First-principles data

## Rh4NiCu (P3m1, no. 156)
SCAN results
remark: doubtful: the cell isn't fully relaxed
volume: 12.9 Å³/atom

## Ta2Al3 (Cmcm, no. 63)
r²SCAN results
volume: 16.2 Å³/atom

## Ba6CaAu (I4/mmm, no. 139)
r²SCAN results
volume: 52.0 Å³/atom

## SnTe (P6_3/mmc, no. 194), relaxed from the NiAs structure type
SevenNet-l3i5 (machine-learned potential) results
volume: 33.4 Å³/atom
expt.: SnTe (Fm-3m): volume 31.11 Å³/atom (diffraction)

## Al3GaBP5 (Cm, no. 8), uniaxially strained by -2% along [001]
r²SCAN results
volume: 18.4 Å³/atom

## Fe2Co3Pt (P-3m1, no. 164), uniaxially strained by +2.4% along [0001]
EAM (force field) results
volume: 11.6 Å³/atom

## ErSb2O4Cl (P4/mmm, no. 123)
MACE-MPA-0 (machine-learned potential) results
volume: 15.4 Å³/atom

## NbPt2SSe5 (P3m1, no. 156)
r2SCAN+D3(BJ) results
volume: 21.4 Å³/atom

## Ca2CrO3Br (P4/nmm, no. 129)
rVV10 results
remark: not the ground state
volume: 15.7 Å³/atom

## ordered Sr0.5Ca0.5Y2O4 (F-43m, no. 216)
r²SCAN results
volume: 16.3 Å³/atom

## CaCd2S3 (C2/m, no. 12)
PET-OMat-S (machine-learned potential) results
volume: 21.7 Å³/atom

## C6H11NO5 (P1, no. 1), under 4 GPa pressure
r2SCAN+D3(BJ) results
volume: 6.9 Å³/atom
expt.: C6H11NO5 (P1) at ambient pressure: volume 8.15 Å³/atom (150 K, diffraction)

## β-Li3TaO4 (C2/c, no. 15)
MACE-MPA-0 (machine-learned potential) results
volume: 9.7 Å³/atom
expt.: volume 9.43 Å³/atom (293 K, diffraction)

## Ta3VNi2 (Fmm2, no. 42)
r2SCAN+rVV10 results
volume: 14.7 Å³/atom

## CSe2 (P4_2/mnm, no. 136)
HSE06+D3 results
volume: 35.7 Å³/atom

## Sc2Zr3Co2 (C2/m), at 6 GPa
PET-OMat-S (machine-learned potential) results
volume: 18.5 Å³/atom

## Mg3Ni2PdGa3 (P-6, no. 174)
PET-OMat-S (machine-learned potential) results
volume: 15.6 Å³/atom

## RhN2 (Pnnm), +0.8% uniaxial strain along [010]
r²SCAN results
volume: 9.2 Å³/atom

## Ta2Te3 (C2/m), -1% uniaxial strain along [010]
r2SCAN+D3(BJ) results
volume: 26.2 Å³/atom
expt.: unstrained Ta2Te3 (C2/m): volume 25.83 Å³/atom (diffraction)

## WPd3 (Pm-3n, no. 223)
HSE results
volume: 15.0 Å³/atom

## VSTe (I2_12_12_1, no. 24)
LDA results
volume: 23.6 Å³/atom

## PbZn3Se3Te (Pmm2)
r²SCAN results
volume: 27.8 Å³/atom

## LiCd2GaSe3S (Cm, no. 8), ordering with Cm symmetry, 50% of pairs unlike
PET-OMat-S+D3(BJ) (machine-learned potential) results
volume: 24.6 Å³/atom

## ordered Cd0.375Hg0.125Zn0.5Se (R3m, no. 160), under 4.5 GPa pressure
Stillinger-Weber (force field) results
volume: 23.5 Å³/atom